## ZnSb2O6 (space group C2/m), at 15 GPa
DFT-HSE06 results
cell volume per atom: 11.0 Å^3/atom
measured: ZnSb2O6 (P42/mnm) at ambient pressure: volume 11.19 Å³/atom (diffraction)

## CaGeS2 (space group Fd-3m)
DFT-HSE06 results
lowest photon energy hν with α ≥ 10 μm⁻¹: 3.200 eV
reflectivity R(λ = 589 nm): 26.64 %
real refractive index (589 nm): 3.133
absorption index k at 589 nm: 0.000
real refractive index (193 nm): 1.806
absorption index k at 193 nm: 2.935

## HfSiO4 (space group Cmmm)
G0W0+BSE results
ground-state direct-exciton binding energy: 0.493 eV
refractive index at 589 nm including excitonic effects: 1.951

## Ni2Fe7 (space group P-31m)
DFT-r2SCAN results
electronic DOS in a window of about ±0.2 eV centered on the Fermi energy: 0.584 states/eV per atom
spin polarisation near the Fermi level: -55.75 %
C11: 238.7 GPa
C12: 121.6 GPa
C13: 131.8 GPa
C33: 339.6 GPa

## ordered GaTe0.5Se0.5 (space group P63mc), (0001) plane strained biaxially by -1.6%
PET-OMat-S+D3(BJ) (machine-learned potential) results
cell volume per atom: 26.6 Å^3/atom

## ordered Rb0.5NaLi1.5P (space group R-3m)
PBEsol+D3(BJ) results
ΔHf: -0.45 eV/atom

## ZnSr2Ba2 (space group I4/mmm)
PET-MAD-S 1.6 (machine-learned potential) results
min. optical phonon freq. at Γ (imag. as negative): 36.84 cm-1

## NiVLa2O6 (space group R-3), (0001) plane strained biaxially by +0.5%
DFT-r2SCAN results
remark: not the ground state
cell volume per atom: 11.9 Å^3/atom

## Cu4Ag3Rh (space group P2/m), (001) plane strained biaxially by +1.6%
DFT-r2SCAN results
cell volume per atom: 14.3 Å^3/atom

## Cd4S2SeTe (space group P3m1)
DFT-PBEsol results
C44: 12.28 GPa
ν (Hill average): 0.373
vL (polycrystal): 3.646 km s⁻¹
speed of sound (shear waves, polycrystal): 1.641 km s⁻¹
Debye temperature from elastic wave velocities: 181.7 K

## AlGaTe2 (space group Cm), +1.5% biaxial strain in the (001) plane
HSE06+D3 results
lattice constant a: 7.191 Å
length of lattice vector b: 12.46 Å
c: 8.893 Å
mass per unit volume: 4.572 g/cm³
average nearest-neighbour interatomic distance: 2.572 Å
shortest bond length from Ga to its first coordination sphere: 2.478 Å

## ordered MoIn0.5Ga0.5O4 (space group Imm2), pressure: 2.5 GPa
WC results
total magnetic moment per atom: 0.15 μB per atom

## Y4O3 (space group I4/mmm)
OFR2 results
cell volume per atom: 16.0 Å^3/atom

## LaCoGe (space group P4/nmm)
PBEsol+DMFT results
maximum long-time d-shell magnetic moment in the paramagnetic phase: 0.392 Bohr magnetons
largest instantaneous d-shell magnetic moment: 1.464 Bohr magnetons
mass enhancement m*/m: 1.691

## CrTa2TiN4 (space group R3m)
PET-OMat-S (machine-learned potential) results
bulk modulus B0: 241 GPa

## CuPd (space group P4/mmm), lattice parameters set to AuCu values
DFT-PBEsol results
electronic DOS in a window of about ±0.2 eV centered on the Fermi energy: 0.678 states/eV per atom
average vF: 4.677 10⁵ m/s

## MoN (space group I4/mmm), lattice parameters set to CrN values
r²SCAN+SOC results
calculated band gap Eg: 0.00 eV
measured: unstrained MoN (P63mc): band gap 0 eV (a metal, no gap)

## Cd2Nb2O7 (space group C2/m), on the lattice of Ca2Nb2O7
DD-PBE0 results
calculated band gap Eg: 5.45 eV

## TlKI2 (space group R-3m), pressure: 4 GPa
DFT-r2SCAN results
directional harmonic mean hole mass ⟨1/mh*⟩⁻¹: 0.661 m_0

## Cu2Fe2TeO6 (space group C2/m)
DFT-r2SCAN results
mass per unit volume: 5.960 g/cm³
average nearest-neighbour interatomic distance: 2.040 Å
lattice constant a: 5.591 Å
length of lattice vector b: 8.854 Å
c: 5.648 Å
cell angle beta (conventional cell): 112.9 degrees

## AlB2 (space group P6/mmm), lattice parameters set to MgB2 values
MACE-MPA-0 (machine-learned potential) results
C11: 255.5 GPa
C12: 89.29 GPa
C13: 57.42 GPa
C33: 368.8 GPa
C44: -17.78 GPa

## Ta (space group Pm-3n)
MS2 results
electronic DOS in a window of about ±0.2 eV centered on the Fermi energy: 0.993 states/eV per atom

## TiW3C2Ge2 (space group P3m1)
DFT (LDA) results
electronic DOS in a window of about ±0.2 eV centered on the Fermi energy: 0.370 states/eV per atom

## C16H11ClO (space group P1)
rVV10 results
directional harmonic mean hole mass ⟨1/mh*⟩⁻¹: 2.542 m_0

## double perovskite WCuSr2O6
DFT-PBEsol results
electronic DOS in a window of about ±0.2 eV centered on the Fermi energy: 0.309 states/eV per atom

## chalcopyrite CdSnP2 (space group I-42d), +3% biaxial strain in the (001) plane
DFT-PBEsol results
cell volume per atom: 25.5 Å^3/atom

## MgAsP (space group C222)
MACE-MPA-0 (machine-learned potential) results
cell volume per atom: 22.8 Å^3/atom

## IrCoTa (space group P63/mmc)
DFT-HSE06 results
cell volume per atom: 13.6 Å^3/atom

## Ni3CaSr2O6 (space group Fmmm)
PBE+U results
cell volume per atom: 14.1 Å^3/atom

## HfTiMoPd (space group P4mm)
DFT-PBEsol results
min. optical phonon freq. at Γ (imag. as negative): 102.4 cm-1

## Zn3PbSe4 (space group R3m)
r²SCAN+D3(BJ) results
remark: doubtful: it includes the strain energy of another functional's geometry
ΔHf: -0.68 eV/atom

## VRh3 (space group Pm-3m), -1.6% biaxial strain in the (001) plane
MS-PBEl results
calculated band gap Eg: 0.00 eV